Formula; Symmetry; System; Theory; Volume [Å³/atom]; experimental value
B3 beryllium telluride; -; under biaxial strain of -0.8% in the (111) plane; r²SCAN; 22; -
Sr₂RuCuZn₆; C2/m, no. 12; under biaxial strain of +1% in the (001) plane; PET-OMat-S (machine-learned potential); 21; -
TiWS₂Se₂; P-3m1, no. 164; under biaxial strain of +0.5% in the (0001) plane; rVV10; 21; -
Zr₃TiSe₈; Cmmm, no. 65; +3% strain applied along the [010] axis; GFN1-xTB (tight binding); 25; -
KNaNb₂S₆; Cm, no. 8; -; PBEsol; 22; -
C₅BCl₂MnO₅; Fdd2, no. 43; pressurized to 2 GPa; HSE06+D3; 15; C5BCl2MnO5 (Fdd2) at ambient pressure: volume 17.30 Å³/atom (173 K, diffraction)
TiNiSi-type TiPtGe; -; -; PET-OMat-S (machine-learned potential); 16; -
Pt₃Sn; Pmmn, no. 59; -; r²SCAN; 16; Pt3Sn (Pm-3m): volume 16.00 Å³/atom (diffraction)
SnCdTeSe; P4/mmm, no. 123; -; PET-OMat-S (machine-learned potential); 28; -
B1 germanium carbide; -; -; PET-MAD-S 1.6 (machine-learned potential); 10; -
Mg3CdWO6; R3m; -; PET-OMat-S (machine-learned potential); 13; -
Fe₅Ir; Cmmm, no. 65; -; r²SCAN; 12; -
C₆H₂Cl₂O₄; P2₁/c, no. 14; -; HSE06+D3(BJ); 13; volume 12.31 Å³/atom (100 K, diffraction)
Sr₃Li₂Zn₂As₄; P-3m1, no. 164; -; r²SCAN; 23; -
Nb2O5; Pmma; -; r²SCAN; 12; Nb2O5 (C2/c): volume 11.91 Å³/atom (diffraction)
Au₅Zn₃; P4/mmm, no. 123; pressurized to 20 GPa; HSE06; 15; -
ST12 germanium; -; -; PBEsol; 20; volume 20.45 Å³/atom (diffraction)
Sr₂CoReO₆; I4/m, no. 87; -; PET-OMat-S (machine-learned potential); 13; volume 12.30 Å³/atom (diffraction)
chalcopyrite AgInS2; I-42d; -; PET-OMAD-S (machine-learned potential); 24; volume 24.16 Å³/atom (diffraction)
HfPdAgAl; F-43m, no. 216; -; PBEsol; 17; -
ScZr₅; Cm, no. 8; -; PBEsol; 22; -
Ga₇AlTe₂Se₆; P3m1, no. 156; -; r2SCAN+D3(BJ); 26; -
WCu₃; Fm-3m, no. 225; under biaxial strain of -2.4% in the (001) plane; EAM (force field); 13; -
Cs₂RbAgF₆; Fm-3m, no. 225; -; r²SCAN; 21; -